- Nb3Ni2Si3Ge in Cm: r2SCAN+rVV10 DOS within ~0.2 eV of EF 0.478 states/eV per atom
- CsFeF6 in R-3m: DFT-PBEsol (remark: without LO-TO splitting) ω_max(Γ) 671 cm⁻¹
- Sn3Ge3Se5Te in P4mm: PET-OMat-S (machine-learned potential) enthalpy of formation -0.3 eV atom⁻¹
- CuAl8 in I4/mmm: BEEF-vdW theoretical electronic band gap 0.0 eV
- BaRh3Sn2 in P6/mmm: DFT-HSE06 mean atomic volume 21 A^3/atom
- Co3Ni3Ru2 in Pmmm: DFT-r2SCAN magnetization M 1.3 μB/atom
- Li5PTe in P4/mmm, lattice fixed to that of Li5PSe: PET-OMat-S (machine-learned potential) K0 52 GPa
- InAl3NSb3 in R3m: DFT-r2SCAN DOS within ~0.2 eV of EF 0.102 states/eV per atom
- Ba3NiO4 in R-3c, (0001) in-plane biaxial strain of +1%, no out-of-plane cell relaxation: vdW-DF magnetization M 0.2 μB/atom
- HgMn3Se3Te in P3m1: DFT-r2SCAN (remark: not the ground state) magnetization M 1.9 μB/atom
- CO2 (carbon dioxide) in P42/mnm, under 4 GPa: r2SCAN+D3(BJ) (remark: without LO-TO splitting) ω_max(Γ) 2380 cm⁻¹; vs experiment: CO2 (alpha-CO2 (cubic), Pa-3): highest zone-centre phonon = 2344 cm⁻¹ (film, 65 K, infrared transmission spectroscopy)
- L10 TiRh: vdW-DF3-opt2 mean atomic volume 15 A^3/atom; vs experiment: volume = 14.60 Å³/atom (diffraction)
- TlGa3Al3Sb7 in R3m: PET-OMat-S+D3(BJ) (machine-learned potential) modulus of rigidity (Hill average) 24.92 GPa, E_VRH 63.87 GPa, stiffness matrix element C11 85.48 GPa, stiffness matrix element C12 30.95 GPa, stiffness matrix element C13 27.70 GPa, stiffness matrix element C33 94.70 GPa
- MgDy2S3 in P-3m1: DFT-HSE06 DOS within ~0.2 eV of EF 0.670 states/eV per atom, spin polarization around the Fermi energy -81.37 %, largest atomic spin magnetic moment 4.173 μB
- MgCd2ZnTe4 in R3m, -2.25% (0001) biaxial strain: AK13 theoretical electronic band gap 1.9 eV
- Nb6MnAl in Pm-3: DFT-HSE06 Poisson's ratio (Hill) 0.369, speed of sound (longitudinal, polycrystalline) 5.775 km/s, polycrystalline transverse sound velocity 2.630 km/s, Debye temperature ΘD from the average sound velocity 346.3 K
- KNa2YCl6 in R3, +3% (0001) biaxial strain: DFT-r2SCAN strain energy Es 4.600 meV/atom, average in-plane stress (σxx + σyy)/2 (tensile > 0) 0.959 GPa
- ScPb2TaO6 in I4/m: DFT-HSE06 mean atomic volume 13 A^3/atom
- B2AsN in P-4m2: DFT-PBEsol stiffness matrix element C44 175.3 GPa, Poisson's ratio (Hill) 0.193, empirical Vickers hardness estimate 24.98 GPa, speed of sound (longitudinal, polycrystalline) 9.426 km/s, polycrystalline transverse sound velocity 5.814 km/s, Debye temperature ΘD from the average sound velocity 905.5 K
- Ca3Mn2FeO9 in P3m1, lattice fixed to that of Sr3Mn2FeO9: DFT-r2SCAN magnetization M 0.3 μB/atom
- ZrTaNb in P3m1, -1.2% biaxial strain in the (0001) plane: DFT-PBEsol power reflection coefficient at 589 nm 58.26 %, refractive index at 589 nm 2.249, extinction coefficient κ (λ = 589 nm) 3.316, refractive index at 193 nm 0.940, extinction coefficient κ (λ = 193 nm) 2.798
- rutile tin dioxide: DFT-r2SCAN crystal density 6.902 g/cm3, mean distance to the closest neighbouring atom 2.059 Å, unit cell dimension a 4.760 Å, c 3.201 Å, avg. NN distance at the Sn site (6 neighbors) 2.064 Å; vs experiment: density = 6.95 g/cm³ (298 K), a = 4.73, c = 3.18 Å (cassiterite)
- CdSn2Se2Te in Fmmm: DFT-PBEsol mean atomic volume 27 A^3/atom
- CoMnNi4 in Pm: DFT-HSE06 magnetization M 1.5 μB/atom